DFT results

Formula, Space group, Theory, Remark, E_form [eV/atom], experiment
KCu3MnS4, "P-43m, #215", MACE-MPA-0 (machine-learned potential), -, -0.49, -
Au3In, "Fm-3m, #225", PET-OMat-S (machine-learned potential), -, -0.10, -
WVS2Te2, "P-6m2, #187", PBE+D3(BJ), -, -0.54, -
Sb2Ga3P5, "I-4m2, #119", PBE, -, -0.05, -
B2NP, "Pmm2, #25", PBE+D3(BJ), -, -0.25, -
Sr2CdTeS6, "I4/m, #87", LDA, doubtful: it includes the strain energy of another functional's geometry, -0.92, -
ordered InP0.875As0.125, "R3, #146", PBEsol, -, -0.10, -
Ge2BiSb3Te8, "Pm, #6", PBEsol, -, -0.01, -
In2GeHfO7, "Cm, #8", PBE, -, -2.02, -
RuPt2Ni3Si3, "Amm2, #38", PBE, doubtful: it includes the strain energy of another functional's geometry, -0.56, -
Na6Li2Fe5O10, "Cm, #8", PBE+U, -, -1.64, -
Ni3InBi, "P-6m2, #187", LDA, -, 0.13, -
HfSnS2Se2, P3m1, r²SCAN, doubtful: it includes the strain energy of another functional's geometry, -1.07, -
Ag2CoBi, "Fm-3m, #225", MACE-MPA-0 (machine-learned potential), -, 0.50, -
Al2Pt, "P4/mmm, #123", vdW-DF-C09, -, -0.53, Al2Pt (Fm-3m): formation enthalpy -252 kJ/mol (quoted from the de Boer and Pretorius compilations)
FeNi3B4, Cm, PBE, doubtful: it includes the strain energy of another functional's geometry, -0.27, -